When LaScYSbO6 (R3, No. 146) is calculated with PBE, the harmonic average of the effective mass of holes over crystal directions is 4.077 m₀ and the highest Γ-point phonon frequency of the simulation cell is 571.8 cm⁻¹.

When Cs2Mg2Br2ClI3 (Pm, No. 6) is calculated with PBEsol, the mass density is 4.129 g/cm³, the average nearest-neighbor distance ⟨dNN⟩ is 2.911 angstrom, the a is 7.807 angstrom, the lattice constant b is 6.651 angstrom, the lattice parameter c is 7.881 angstrom and the interaxial angle β in the conventional cell is 118.9 degrees.

We ran rigid-ion Morse (force field) on anatase-type SnO2 (I41/amd) and found that its average volume per atom is 13.2 Å³ per atom. In the lab, SnO2 (P42/mnm) shows a volume of 11.92 Å³/atom (diffraction).

We ran PBEsol on a (111) film of CoSi2 (about 9 Å thick, with W for the outermost Si) and found that its work function is 4.36 eV.

When an Al substitutional on Si (next to 4 Si) in SnSi5 (Imm2, No. 44) (with 20% aluminum) is calculated with r²SCAN, the a is 3.769 angstrom, the lattice constant b is 12.30 angstrom, the lattice parameter c is 5.981 angstrom, the average distance from the dopant site to its 4 nearest neighbors is 2.485 angstrom and the relative change in mean atomic volume is 4.115 %.

We ran revPBE on substitutional vanadium in bcc tungsten (site fraction 1/32) and found that its near-Fermi-level density of states (DOS, window half-width ≈ 0.4 eV) is 0.440 states/eV per atom.

When the (110) surface of Pb2SSe (P4mm) (9.2 Å film) is calculated with LDA, the calculated band gap Eg is 0.83 eV. Experimentally, bulk PbS0.5Se0.5 (alloy, Fm-3m) has a band gap of 0.33 eV (300 K).

When an As substitutional on Sn in AuSn4 (C2/c, No. 15) (site fraction 1/24) is calculated with PBEsol, the near-Fermi-level density of states (DOS, window half-width ≈ 0.4 eV) is 0.419 states/eV per atom.

We ran PBE+D3(BJ) on the InAl2P3(010) surface (Imm2, No. 44) (17.8-Å-thick slab) and found that its ionisation energy is 5.58 eV.

When neutral antisite In on the Sc sublattice in Sc3InN4 (Pm-3m, No. 221) (32-atom supercell, referenced to the pure elements) is calculated with PBE (remark: doubtful: it includes the strain energy of another functional's geometry), the energy of formation is 4.93 eV.

When a (11-20)-oriented surface of KYF4 (potassium yttrium tetrafluoride) (R-3m, No. 166) (4.0-Å-thick slab) is calculated with LDA, the surface energy σ is 0.49 J m-2.

When a Te substitutional on Cl (next to 4 Br, 2 Cl, 4 Cs and 4 Rb) in Cs2Rb2Cl3Br (Pmm2, No. 25) (8.33% Te doping, +0.8% biaxial strain in the (100) plane ({110} in the parent tetragonal cell)) is calculated with PBE+D4, the total magnetic moment per cell is 1 μB and the largest atomic spin magnetic moment is 0.913 μB.